Q: What does BEEF-vdW give for K2NiF4-type Sr2TiO4?
A: The E_f is -3.11 eV/atom.
Experiment gives Sr2TiO4 (I4/mmm) a formation enthalpy of -2288 kJ/mol (298 K, Kubaschewski's thermochemical tables).

Task: estimate the vdW-DF2 result for Ca12Al14O33 (No. 82).
Answer: E_f -3.46 eV/atom
In the lab, Ca12Al14O33 (I-43d) shows a formation enthalpy of -19414 kJ/mol (298 K).

Q: What does rev-vdW-DF2 give for full-Heusler Ru2VGe?
A: The E_f is -0.33 eV/atom.

Q: What does DFT-LDA give for δ-TiH2?
A: The E_f is -0.70 eV/atom.
In experiments on TiH2 (Fm-3m), the formation enthalpy is -130.3 kJ/mol, or -0.4502 eV/atom (reaction calorimetry with H2 gas at 323 K).